Task: estimate the GGA-PBEsol result for In2GaAl3N6 (Cm).
Answer: lattice parameter a 11.92 Å, b-axis length 3.249 Å, cell length c 7.801 Å, density 5.281 g cm⁻³, mean nearest-neighbour distance 1.940 Å and conventional unit-cell parameter β 104.9 °

Task: estimate the PET-MAD-S 1.6 (machine-learned potential) result for cubic scandium mononitride (+2.4% (001) biaxial strain).
Answer: strain energy per atom 17.06 meV/atom and average in-plane stress (tensile positive) 9.552 GPa

Q: What does LDA give for Ca2AlTaO6 (I4/m) (under an applied pressure of 8 GPa)?
A: The lattice parameter a is 5.227 Å, the cell length c is 7.601 Å, the density is 6.143 g cm⁻³, the mean nearest-neighbour distance is 1.964 Å, the shortest bond length from O to its first coordination sphere is 1.851 Å and the longest O bond length in the first coordination shell is 1.949 Å.

Q: What does rSCAN give for a free-standing 2D crystal of CrFeBr6 (remark: not the ground state)?
A: The ionization energy is 7.0 eV.

Q: What does GGA-PBEsol give for AlInGa4P4As2 (Cm) (-2% (100) biaxial strain) (remark: doubtful)?
A: The me* is 0.30 m_e.

Task: estimate the r²SCAN result for ScZrRu3Ni3 (P-4m2).
Answer: density of states within about 0.2 eV of the Fermi energy 0.923 states/eV per atom

Q: What does PET-OMAD-S (machine-learned potential) give for ZrNbSi2 (Pmmm) (under an applied pressure of 7.5 GPa) (remark: without LO-TO splitting)?
A: The top zone-centre optical mode is 420 cm-1.

In experiments on YNi3 (R-3m), the ordered moment is 0.073 μB (for Ni, neutron diffraction).
Q: What does LDA give for YNi3 (Pm-3m)?
A: The density of states within about 0.2 eV of the Fermi energy is 1.062 states/eV per atom, the average Fermi velocity is 2.126 10⁵ m/s and the largest local spin magnetic moment μ_spin is 0.000 μB.

Task: estimate the r²SCAN+rVV10 result for AuScNI (R3m) (remark: doubtful: the gap is so narrow that the bands may be crossed or inverted).
Answer: computed Eg (direct) 0.485 eV

Q: What does rev-vdW-DF2 give for SnBeSSe (P-6m2) (under an applied pressure of 4 GPa)?
A: The atomic volume is 22 Å^3/atom.

Task: estimate the GGA-PBE result for LiCrSSe (R3m).
Answer: atomic volume 17 Å^3/atom

Q: What does MACE-MPA-0 (machine-learned potential) give for YSc3In2N6 (Cm)?
A: The atomic volume is 12 Å^3/atom.

Q: What does MACE-MPA-0 (machine-learned potential) give for Sc2YN3 (Immm)?
A: The G_Hill is 144.2 GPa, the VRH Young's modulus is 344.6 GPa, the νH is 0.195, the longitudinal wave velocity of the polycrystalline aggregate is 8.889 km s⁻¹, the aggregate shear-wave velocity VS is 5.474 km s⁻¹ and the θD from the mean sound velocity is 770.7 K.

Q: What does PBE+D3(BJ) give for AlB2N2P (P-6m2) (under an applied pressure of 3 GPa)?
A: The atomic volume is 12 Å^3/atom.

Task: estimate the EAM (force field) result for TiTa3Co8 (P-4m2) (-3% (001) biaxial strain).
Answer: strain energy per atom 18.90 meV/atom and average in-plane stress (tensile positive) -7.997 GPa

Measurements on Ga0.75Al0.25As (alloy, F-43m) find a band gap of 1.81 eV (film, 300 K, direct, reflectivity).
Q: What does GLLB-SC give for Ga3AlAs4 (I-42m)?
A: The computed Eg (direct) is 1.532 eV.

Q: What does GGA-PBE give for NiPt3Pd2Au2 (Fmm2) ((010)-plane biaxial strain: +2.25%, cell clamped out of plane)?
A: The net spin moment is 0.2 μB per atom.

Task: estimate the r²SCAN result for BST50 (BaSrTi2O6) (Amm2) (+1.2% (001) biaxial strain).
Answer: minimum optical phonon frequency ω_min at the Γ point (imaginary modes negative) -157.9 cm-1

Task: estimate the LDA result for AgInAsCl (P3m1).
Answer: minimum optical phonon frequency ω_min at the Γ point (imaginary modes negative) 26.22 cm-1

Task: estimate the GGA-PBE result for V4Ni4SnSi3 (P-43m).
Answer: lattice parameter a 5.587 Å, density 6.108 g cm⁻³ and mean nearest-neighbour distance 2.375 Å

Task: estimate the SevenNet-0+D3(BJ) (machine-learned potential) result for In3GaO6 (R32).
Answer: total-energy difference E − E(ordered R3) 17.50 meV/atom

Q: What does PBE+D3(BJ) give for AlB3N4 (Pmm2)?
A: The me* is 0.68 m_e.

Task: estimate the rev-vdW-DF2 result for ScGe2SbTe5 (P3m1).
Answer: lattice parameter a 4.218 Å, cell length c 17.10 Å, density 5.988 g cm⁻³ and mean nearest-neighbour distance 2.929 Å

Task: estimate the GGA-PBEsol result for MoTeO4 (Cmmm).
Answer: density of states within about 0.2 eV of the Fermi energy 0.282 states/eV per atom and spin polarization P close to the Fermi level 88.33 %